First-principles data

HSE06 hybrid DFT gives the (110) face of full-Heusler NiRh2Sn (8.6 Å thin film) (remark: doubtful) a workfunction of 4.46 eV. SG4 gives S_Se^{×} in MgS2SeZn2 (space group Cm) (36-atom supercell, referenced to the pure elements) an energy of formation of -0.24 eV. r2SCAN meta-GGA gives Bi2CoY6 (space group P-62m) a lattice constant a of 8.370 Å, a unit-cell parameter c of 4.131 Å, a calculated density of 6.694 g cm⁻³, a nearest-neighbor distance averaged over all atoms of 3.091 Å and a Bi–neighbour distance averaged over the 9 closest atoms of 3.298 Å. r2SCAN meta-GGA gives Hg_Ga (site 3 of 6) in AlAsGa6P6 (space group R3m) (1 out of 18) a ΔE_sub of 2.06 eV. r2SCAN meta-GGA gives AsFeMn (space group P-62m) a volume of 13.1 Å³/atom. Experiment gives AsFeMn (P-62m) a volume of 13.38 Å³/atom (diffraction). r2SCAN meta-GGA predicts that Zn_Ge in β-molybdenum digermanide (1 out of 18) (remark: doubtful: the average over energy may be far from the value at the Fermi level itself, and can even change the other way) has a density of electronic states g(E) within roughly 0.4 eV on either side of the Fermi level of 0.296 states/eV per atom. DFT (PBEsol) gives Ta_W in Ba2La2O12W2Zn (space group R-3) (1 out of 4) a total spin magnetic moment of the cell of 0.993 μ_B and a largest atomic spin magnetic moment of 0.125 μ_B. HSE06 hybrid DFT predicts that the (001) face of CaIn4Ir (space group Pmma) (14.9 Å thin film) (remark: doubtful) has a density of electronic states g(E) within roughly 0.2 eV on either side of the Fermi level of 0.444 states/eV per atom. MACE-MPA-0 (machine-learned potential) predicts that the (100) face of Cu2Ge2Np (space group I4/mmm) (4.0 Å thin film) has a surface formation energy of 1.23 J/m². HSE06 hybrid DFT predicts that the (001) face of Ag2Pd5 (space group C2/c) (3.6 Å thin film) has a density of electronic states g(E) within roughly 0.2 eV on either side of the Fermi level of 0.711 states/eV per atom. LDA+U predicts that CrCs2F6Na (space group Fm-3m) has a largest atomic spin magnetic moment of 2.811 μ_B. DFT (PBEsol) gives the (11-20) surface of In3AlO6 (space group P-6m2) (5.1 Å film) a conduction band minimum below the vacuum level of 4.81 eV. PET-MAD-S 1.6 (machine-learned potential) gives Cl_Se (site 5 of 7) in Hf2Se7Ta2Te (space group Pm) (1 out of 14) (remark: doubtful: it includes the strain energy of another functional's geometry) a ΔE_sub of -0.62 eV. r2SCAN meta-GGA gives the (11-20) face of ordered Ta0.5Nb0.5N (space group P-6m2) (5.9 Å thin film) a workfunction of 4.33 eV. HSE06 hybrid DFT gives B on the Zn site in pyrite-type ZnO2 (1 in 8) a calculated largest eigenvalue gap in the neighborhood of the Fermi level of 2.395 eV, a calculated highest occupied to lowest unoccupied eigenvalue gap of 2.395 eV, a total spin magnetic moment of the cell of 1 μ_B and a largest atomic spin magnetic moment of 0.375 μ_B. Experiment gives ZnO2 (Pa-3) a band gap of 4.5 eV (nanostructure, optical measurement). PBEsol+DMFT predicts that BrI3LiMnNa (space group P1) has a highest long-lived on-site d-electron moment in the paramagnetic (PM) phase of 4.859 μ_B and a largest unscreened (instantaneous) d-shell local moment of 4.874 μ_B. SevenNet-l3i5 (machine-learned potential) gives Ir_W^{×} in CoIrW6 (space group Pm-3) (32-atom supercell, referenced to the pure elements) an energy of formation of -0.02 eV. r2SCAN meta-GGA gives the (100) face of MnNi3 (space group I4/mmm) (3.5 Å thin film) a surface formation energy of 2.32 J/m². PET-OMat-S (machine-learned potential) gives Nb substituting for Ti (next to 7 Al and 7 Ti) in Ti3Al2 (space group R-3m) (1 in 21) a ΔE_sub of 0.24 eV. MACE-MPA-0 (machine-learned potential) predicts that Fe_Ni in Ni3Ta (space group Pm-3n) (1 out of 24) has a ΔE_sub of 0.78 eV. PBEsol+SOC predicts that Rh substituting for Ni in 2H-BaNiO3 (space group P63/mmc) (1 in 6) (remark: doubtful: the moment doesn't fit the electron count, so bands are partly filled on this k-mesh) has a total spin magnetic moment of the cell of 0.551 μ_B, a largest atomic spin magnetic moment of 0.368 μ_B and a magnitude of the largest atomic orbital magnetic moment of 0.100 μ_B. DFT (PBEsol) predicts that V_La^{×} (site 1 of 5) in BiLa14Mg (space group P4/mmm) (calculated in a cell of 32 atoms) has a density of electronic states g(E) within roughly 0.4 eV on either side of the Fermi level of 1.408 states/eV per atom. DFT (PBEsol) predicts that V_Al^{×} in Al2Si2Yb (space group P-3m1) (30-atom supercell, referenced to the pure elements) has an energy of formation of 2.06 eV. HSE06 hybrid DFT gives Al2Fe9In10 (space group C2) a calculated energy band gap of 0.00 eV.